BiGaS in C2/m by HSE06+D3 → theoretical bandgap energy 0.74 eV
Ge₂Sb₄SeTe₇ in Pm by evGW@r2SCAN (remark: doubtful) → theoretical bandgap energy 0.41 eV
ilmenite-type SnCaO₃, +0.75% [11̄00]/[112̄0] shear strain by SevenNet-0 (machine-learned potential) → energy relative to the unstrained structure 0.131 meV per atom, stress in shear 0.404 GPa
AlIn₆P₅Sb₂ in R3m, (0001) biaxial strain, ε = -2.4% by MACE-MPA-0+D3(BJ) (machine-learned potential) → energy relative to the unstrained structure 10.76 meV per atom, mean in-plane stress σ∥ (positive = tensile) -2.628 GPa
IrSbP in P2₁/c, (001) biaxial strain, ε = +0.8% by DFT-r2SCAN (remark: doubtful) → harmonic mean of the directional hole effective masses 0.307 mₑ
AgNi₂Mo in P4/mmm by PET-OMat-S (machine-learned potential) → bulk modulus B0 156 GPa
BiSnAu₂In in C2/m by MACE-MPA-0 (machine-learned potential) → ΔEf -0.14 eV/atom
MnKFrF₅ in Pmmm, +3.6% [001]/[100] shear strain by DFT-HSE06 → theoretical bandgap energy 4.18 eV
δ3-MoN by SOGGA → density of states N(E) averaged over approximately EF ± 0.4 eV 0.394 states/eV per atom
AgRu₃Ti₈ in P4/mmm by DFT-PBEsol → lowest zone-center optical phonon frequency (negative if imaginary) 56.17 1/cm
V₂TiN in P4/nmm by DFT-PBEsol → second-order elastic constant C33 378.7 GPa, second-order elastic constant C44 60.58 GPa, ν_VRH 0.330, vL (polycrystal) 7.617 km s⁻¹, polycrystalline transverse sound velocity 3.837 km s⁻¹, elastic Debye temperature θD 569.5 K
Ni₂PdRuB₂ in Fmm2, under biaxial strain of -2.4% in the (010) plane, other dimensions fixed by DFT-r2SCAN → average nearest-neighbour interatomic distance 2.172 Å, shortest center-to-vertex distance in the Pd coordination polyhedron 2.239 Å, distance from Pd to its farthest first-shell neighbor 2.782 Å
InGa4P2As3 in Imm2 by DFT-HSE06 → theoretical minimum direct band gap 1.435 eV
Pb₃STe₂ in Immm by DFT (LDA) (remark: doubtful) → harmonic mean of the directional hole effective masses 0.112 mₑ
ordered Sn₂.₅Si₀.₅C₂ in Cm by PET-MAD-S 1.6 (machine-learned potential) → volume per atom 17.4 Å^3/atom
C10H18Br2N4S2Sn in P-1, at 1 GPa by HSE06+D3(BJ) → theoretical minimum direct band gap 4.575 eV
C18H10Cl2O2S2 in P-1, -3.6% uniaxial strain along [100], other dimensions held by r2SCAN+D3(BJ) → theoretical minimum direct band gap 1.375 eV [experiment: unstrained C18H10Cl2O2S2 (P-1): optical gap = 2.08 eV (295 K, optical spectroscopy)]
Ga2Te5 in Cmc21, +1.6% uniaxial strain along [100] by r2SCANh → theoretical bandgap energy 1.31 eV [experiment: Ga2Te5 (I4/m): smallest direct gap = 1.36 eV (film, optical absorption corrected for scattering)]
L12 Pt3Sn in Pm-3m by DFT-r2SCAN (remark: doubtful: two programs disagree under PBEsol) → refractive index at 193 nm 2.012
Ir₂Nb in P6/mmm by TPSS → ΔEf -0.29 eV/atom
AlIn₂P₂As in P3m1, (0001) biaxial strain, ε = +1.6% by LAK → harmonic mean of the directional hole effective masses 0.259 mₑ
LaLi₂KBr₆ in R3 by PBEsol+D3(BJ) (remark: doubtful: it includes the strain energy of another functional's geometry) → ΔEf -1.98 eV/atom
PbMo₃Nb₃Ge in R3 by r2SCAN+rVV10 → ΔEf -0.09 eV/atom
WPd3Cu2 in P4/mmm, +2% biaxial strain in the (001) plane by PET-OMAD-S (machine-learned potential) → volume per atom 13.8 Å^3/atom